Computed values

Calculations on V₆NiRh (Pm-3) with r2SCAN (remark: metallic, and in good metals electrons carry most of the heat) yield an electronic thermal conductivity κe at room temperature estimated using the Wiedemann-Franz law of 9.9 W m-1 K-1, a B/G of 2.12, a longitudinal sound velocity of 6.97 km s⁻¹, a speed of sound (transverse waves) of 3.75 km s⁻¹, a mean sound velocity vm of 4.18 km s⁻¹, a Debye temperature TD of 531 K and a κL,min of 1.5 W m-1 K-1.
Calculations on Heusler LiIrGa₂ with r2SCAN (remark: metallic, and in good metals electrons carry most of the heat) yield an electronic thermal conductivity κe at room temperature estimated using the Wiedemann-Franz law of 40 W m-1 K-1, a B/G of 3.33, a longitudinal sound velocity of 4.40 km s⁻¹, a speed of sound (transverse waves) of 2.04 km s⁻¹, a mean sound velocity vm of 2.30 km s⁻¹, a Debye temperature TD of 286 K and a κL,min of 0.82 W m-1 K-1. When it is measured, the Debye temperature is 277 K (polycrystal, calorimetric, T³ term of the low-temperature heat capacity).
Calculations on ScSnO₂ (R-3m) with r2SCAN (remark: metallic, and in good metals electrons carry most of the heat) yield an electronic thermal conductivity κe at room temperature estimated using the Wiedemann-Franz law of 62 W m-1 K-1, a B/G of 2.21, a longitudinal sound velocity of 6.13 km s⁻¹, a speed of sound (transverse waves) of 3.26 km s⁻¹, a mean sound velocity vm of 3.64 km s⁻¹, a Debye temperature TD of 440 K and a κL,min of 1.2 W m-1 K-1.
Calculations on ordered CuTe₀.₅S₀.₅ (P-4m2) with r2SCAN (remark: metallic, and in good metals electrons carry most of the heat) yield an electronic thermal conductivity κe at room temperature estimated using the Wiedemann-Franz law of 34 W m-1 K-1, a B/G of 3.95, a longitudinal sound velocity of 4.21 km s⁻¹, a speed of sound (transverse waves) of 1.83 km s⁻¹, a mean sound velocity vm of 2.07 km s⁻¹, a Debye temperature TD of 224 K and a κL,min of 0.58 W m-1 K-1.
Calculations on ScRu₂P₂ (I4/mmm) with r2SCAN (remark: metallic, and in good metals electrons carry most of the heat) yield an electronic thermal conductivity κe at room temperature estimated using the Wiedemann-Franz law of 35 W m-1 K-1, a B/G of 1.95, a longitudinal sound velocity of 6.92 km s⁻¹, a speed of sound (transverse waves) of 3.82 km s⁻¹, a mean sound velocity vm of 4.25 km s⁻¹, a Debye temperature TD of 517 K and a κL,min of 1.4 W m-1 K-1.
Calculations on BaMgPt₂Al (I-4m2) with r2SCAN (remark: metallic, and in good metals electrons carry most of the heat) yield an electronic thermal conductivity κe at room temperature estimated using the Wiedemann-Franz law of 45 W m-1 K-1, a B/G of 2.82, a longitudinal sound velocity of 3.61 km s⁻¹, a speed of sound (transverse waves) of 1.77 km s⁻¹, a mean sound velocity vm of 1.99 km s⁻¹, a Debye temperature TD of 212 K and a κL,min of 0.51 W m-1 K-1.
With r2SCAN, we obtain for Hf₅Te₄ (I4/m) (remark: metallic, and in good metals electrons carry most of the heat) a carrier thermal conductivity LσT at room temperature calculated with PBEsol of 12 W m-1 K-1, a B/G of 2.22, a longitudinal sound velocity of 3.53 km s⁻¹, a speed of sound (transverse waves) of 1.87 km s⁻¹, a mean sound velocity vm of 2.09 km s⁻¹, a Debye temperature TD of 215 K and a κL,min of 0.48 W m-1 K-1.
With r2SCAN, we obtain for Pt₂AgZn (P4/mmm) (remark: metallic, and in good metals electrons carry most of the heat) an electronic thermal conductivity κe at room temperature estimated using the Wiedemann-Franz law of 210 W m-1 K-1, a B/G of 3.20, a longitudinal sound velocity of 4.07 km s⁻¹, a speed of sound (transverse waves) of 1.91 km s⁻¹, a mean sound velocity vm of 2.15 km s⁻¹, a Debye temperature TD of 259 K and a κL,min of 0.72 W m-1 K-1.
With r2SCAN, we obtain for BaPd5 (P6/mmm) (remark: metallic, and in good metals electrons carry most of the heat) an electronic thermal conductivity κe at room temperature estimated using the Wiedemann-Franz law of 27 W m-1 K-1, a B/G of 2.68, a longitudinal sound velocity of 4.18 km s⁻¹, a speed of sound (transverse waves) of 2.08 km s⁻¹, a mean sound velocity vm of 2.34 km s⁻¹, a Debye temperature TD of 259 K and a κL,min of 0.64 W m-1 K-1.
With r2SCAN, we obtain for PdCu2 (I4/mmm) (remark: metallic, and in good metals electrons carry most of the heat) an electronic thermal conductivity κe at room temperature estimated using the Wiedemann-Franz law of 350 W m-1 K-1, a B/G of 3.85, a longitudinal sound velocity of 4.74 km s⁻¹, a speed of sound (transverse waves) of 2.08 km s⁻¹, a mean sound velocity vm of 2.35 km s⁻¹, a Debye temperature TD of 301 K and a κL,min of 0.91 W m-1 K-1.
With r2SCAN, we obtain for dinickel silicide (P-62m) (remark: metallic, and in good metals electrons carry most of the heat) an electronic thermal conductivity κe at room temperature estimated using the Wiedemann-Franz law of 54 W m-1 K-1, a B/G of 2.73, a longitudinal sound velocity of 6.55 km s⁻¹, a speed of sound (transverse waves) of 3.25 km s⁻¹, a mean sound velocity vm of 3.65 km s⁻¹, a Debye temperature TD of 492 K and a κL,min of 1.5 W m-1 K-1.
Calculations on LaIr₃Pt₂ (P6/mmm) with r2SCAN (remark: metallic, and in good metals electrons carry most of the heat) yield an electronic thermal conductivity κe at room temperature estimated using the Wiedemann-Franz law of 24 W m-1 K-1, a B/G of 2.31, a longitudinal sound velocity of 4.58 km s⁻¹, a speed of sound (transverse waves) of 2.40 km s⁻¹, a mean sound velocity vm of 2.68 km s⁻¹, a Debye temperature TD of 304 K and a κL,min of 0.76 W m-1 K-1.
Calculations on rock-salt YBi (Fm-3m) with r²SCAN+rVV10 (remark: metallic, and in good metals electrons carry most of the heat) yield a r²SCAN Wiedemann-Franz electronic thermal conductivity κel at room temperature of 28 W m-1 K-1, a B/G of 1.62, a longitudinal sound velocity of 3.73 km s⁻¹, a speed of sound (transverse waves) of 2.17 km s⁻¹, a mean sound velocity vm of 2.41 km s⁻¹, a Debye temperature TD of 228 K and a κL,min of 0.45 W m-1 K-1.
With r2SCAN, we obtain for PdAlO2 (P63/mmc) (remark: metallic, and in good metals electrons carry most of the heat) an electronic thermal conductivity κe at room temperature estimated using the Wiedemann-Franz law of 180 W m-1 K-1, a B/G of 1.99, a longitudinal sound velocity of 7.23 km s⁻¹, a speed of sound (transverse waves) of 3.96 km s⁻¹, a mean sound velocity vm of 4.42 km s⁻¹, a Debye temperature TD of 604 K and a κL,min of 1.8 W m-1 K-1.
Calculations on TiNb₃C₂P₂ (P3m1) with r2SCAN (remark: metallic, and in good metals electrons carry most of the heat) yield an electronic thermal conductivity κe at room temperature estimated using the Wiedemann-Franz law of 42 W m-1 K-1, a B/G of 1.48, a longitudinal sound velocity of 8.16 km s⁻¹, a speed of sound (transverse waves) of 4.86 km s⁻¹, a mean sound velocity vm of 5.38 km s⁻¹, a Debye temperature TD of 675 K and a κL,min of 1.8 W m-1 K-1.
With r2SCAN, we obtain for Zr₂B (R3m) (remark: metallic, and in good metals electrons carry most of the heat) an electronic thermal conductivity κe at room temperature estimated using the Wiedemann-Franz law of 11 W m-1 K-1, a B/G of 2.09, a longitudinal sound velocity of 5.67 km s⁻¹, a speed of sound (transverse waves) of 3.06 km s⁻¹, a mean sound velocity vm of 3.42 km s⁻¹, a Debye temperature TD of 395 K and a κL,min of 0.99 W m-1 K-1.
Calculations on Tb2PtAl6Si4 (R-3m) with r2SCAN (remark: metallic, and in good metals electrons carry most of the heat) yield an electronic thermal conductivity κe at room temperature estimated using the Wiedemann-Franz law of 46 W m-1 K-1, a B/G of 1.70, a longitudinal sound velocity of 5.67 km s⁻¹, a speed of sound (transverse waves) of 3.25 km s⁻¹, a mean sound velocity vm of 3.61 km s⁻¹, a Debye temperature TD of 400 K and a κL,min of 0.94 W m-1 K-1.
Calculations on Sc₃S₄ (Cmmm) with r2SCAN (remark: metallic, and in good metals electrons carry most of the heat) yield an electronic thermal conductivity κe at room temperature estimated using the Wiedemann-Franz law of 32 W m-1 K-1, a B/G of 1.41, a longitudinal sound velocity of 6.95 km s⁻¹, a speed of sound (transverse waves) of 4.19 km s⁻¹, a mean sound velocity vm of 4.64 km s⁻¹, a Debye temperature TD of 509 K and a κL,min of 1.2 W m-1 K-1.
Calculations on iridium monoboride (Cmcm) with r2SCAN (remark: metallic, and in good metals electrons carry most of the heat) yield an electronic thermal conductivity κe at room temperature estimated using the Wiedemann-Franz law of 68 W m-1 K-1, a B/G of 2.60, a longitudinal sound velocity of 4.71 km s⁻¹, a speed of sound (transverse waves) of 2.37 km s⁻¹, a mean sound velocity vm of 2.66 km s⁻¹, a Debye temperature TD of 351 K and a κL,min of 1.0 W m-1 K-1.
Calculations on Ru₂HfIn (Fm-3m) with r2SCAN (remark: metallic, and in good metals electrons carry most of the heat) yield an electronic thermal conductivity κe at room temperature estimated using the Wiedemann-Franz law of 25 W m-1 K-1, a B/G of 2.30, a longitudinal sound velocity of 5.03 km s⁻¹, a speed of sound (transverse waves) of 2.64 km s⁻¹, a mean sound velocity vm of 2.96 km s⁻¹, a Debye temperature TD of 345 K and a κL,min of 0.88 W m-1 K-1.
Calculations on Pd2AgGa (P4/mmm) with r2SCAN (remark: metallic, and in good metals electrons carry most of the heat) yield an electronic thermal conductivity κe at room temperature estimated using the Wiedemann-Franz law of 140 W m-1 K-1, a B/G of 3.15, a longitudinal sound velocity of 4.40 km s⁻¹, a speed of sound (transverse waves) of 2.08 km s⁻¹, a mean sound velocity vm of 2.34 km s⁻¹, a Debye temperature TD of 281 K and a κL,min of 0.78 W m-1 K-1.
Calculations on SrZnInGa2 (Imm2) with r2SCAN (remark: metallic, and in good metals electrons carry most of the heat) yield an electronic thermal conductivity κe at room temperature estimated using the Wiedemann-Franz law of 49 W m-1 K-1, a B/G of 1.57, a longitudinal sound velocity of 4.07 km s⁻¹, a speed of sound (transverse waves) of 2.39 km s⁻¹, a mean sound velocity vm of 2.65 km s⁻¹, a Debye temperature TD of 281 K and a κL,min of 0.62 W m-1 K-1.
Calculations on Y₃Ru₄Si₁₂ (Cmce) with r2SCAN (remark: metallic, and in good metals electrons carry most of the heat) yield a carrier thermal conductivity LσT at room temperature calculated with PBEsol of 5.9 W m-1 K-1, a B/G of 1.50, a longitudinal sound velocity of 7.31 km s⁻¹, a speed of sound (transverse waves) of 4.34 km s⁻¹, a mean sound velocity vm of 4.80 km s⁻¹, a Debye temperature TD of 568 K and a κL,min of 1.4 W m-1 K-1.
Calculations on Ti₄AlCN₂ (P6₃/mmc) with r2SCAN (remark: metallic, and in good metals electrons carry most of the heat) yield an electronic thermal conductivity κe at room temperature estimated using the Wiedemann-Franz law of 7.6 W m-1 K-1, a B/G of 1.30, a longitudinal sound velocity of 9.40 km s⁻¹, a speed of sound (transverse waves) of 5.79 km s⁻¹, a mean sound velocity vm of 6.39 km s⁻¹, a Debye temperature TD of 844 K and a κL,min of 2.3 W m-1 K-1.
Calculations on ScZrN (P3m1) with r2SCAN (remark: metallic, and in good metals electrons carry most of the heat) yield a carrier thermal conductivity LσT at room temperature calculated with PBEsol of 19 W m-1 K-1, a B/G of 2.60, a longitudinal sound velocity of 6.01 km s⁻¹, a speed of sound (transverse waves) of 3.03 km s⁻¹, a mean sound velocity vm of 3.39 km s⁻¹, a Debye temperature TD of 399 K and a κL,min of 1.0 W m-1 K-1.
With r2SCAN, we obtain for HfNbB₄ (P6/mmm) (remark: metallic, and in good metals electrons carry most of the heat) an electronic thermal conductivity κe at room temperature estimated using the Wiedemann-Franz law of 110 W m-1 K-1, a B/G of 1.18, a longitudinal sound velocity of 8.03 km s⁻¹, a speed of sound (transverse waves) of 5.07 km s⁻¹, a mean sound velocity vm of 5.58 km s⁻¹, a Debye temperature TD of 783 K and a κL,min of 2.2 W m-1 K-1.
Calculations on SrHg₃ (P6₃/mmc) with r2SCAN (remark: metallic, and in good metals electrons carry most of the heat) yield an electronic thermal conductivity κe at room temperature estimated using the Wiedemann-Franz law of 18 W m-1 K-1, a B/G of 4.11, a longitudinal sound velocity of 2.15 km s⁻¹, a speed of sound (transverse waves) of 0.92 km s⁻¹, a mean sound velocity vm of 1.04 km s⁻¹, a Debye temperature TD of 103 K and a κL,min of 0.25 W m-1 K-1.
With r2SCAN, we obtain for MgAuSb (F-43m) (remark: metallic, and in good metals electrons carry most of the heat) an electronic thermal conductivity κe at room temperature estimated using the Wiedemann-Franz law of 26 W m-1 K-1, a B/G of 2.80, a longitudinal sound velocity of 3.74 km s⁻¹, a speed of sound (transverse waves) of 1.84 km s⁻¹, a mean sound velocity vm of 2.07 km s⁻¹, a Debye temperature TD of 217 K and a κL,min of 0.52 W m-1 K-1.
With r2SCAN, we obtain for HfRhPt (P6₃/mmc) (remark: metallic, and in good metals electrons carry most of the heat) an electronic thermal conductivity κe at room temperature estimated using the Wiedemann-Franz law of 16 W m-1 K-1, a B/G of 5.08, a longitudinal sound velocity of 4.15 km s⁻¹, a speed of sound (transverse waves) of 1.64 km s⁻¹, a mean sound velocity vm of 1.86 km s⁻¹, a Debye temperature TD of 218 K and a κL,min of 0.64 W m-1 K-1.
With r2SCAN, we obtain for TmFe4B (P6/mmm) (remark: metallic, and in good metals electrons carry most of the heat) a carrier thermal conductivity LσT at room temperature calculated with PBEsol of 23 W m-1 K-1, a B/G of 1.71, a longitudinal sound velocity of 5.69 km s⁻¹, a speed of sound (transverse waves) of 3.26 km s⁻¹, a mean sound velocity vm of 3.62 km s⁻¹, a Debye temperature TD of 461 K and a κL,min of 1.2 W m-1 K-1.
Calculations on Zr₆Pt₇Al₁₆ (Fm-3m) with r2SCAN (remark: metallic, and in good metals electrons carry most of the heat) yield an electronic thermal conductivity κe at room temperature estimated using the Wiedemann-Franz law of 11 W m-1 K-1, a B/G of 1.70, a longitudinal sound velocity of 5.85 km s⁻¹, a speed of sound (transverse waves) of 3.36 km s⁻¹, a mean sound velocity vm of 3.73 km s⁻¹, a Debye temperature TD of 438 K and a κL,min of 1.1 W m-1 K-1.
With r2SCAN, we obtain for Ta₂VC₂ (R-3m) (remark: metallic, and in good metals electrons carry most of the heat) an electronic thermal conductivity κe at room temperature estimated using the Wiedemann-Franz law of 45 W m-1 K-1, a B/G of 1.57, a longitudinal sound velocity of 6.41 km s⁻¹, a speed of sound (transverse waves) of 3.76 km s⁻¹, a mean sound velocity vm of 4.17 km s⁻¹, a Debye temperature TD of 544 K and a κL,min of 1.5 W m-1 K-1.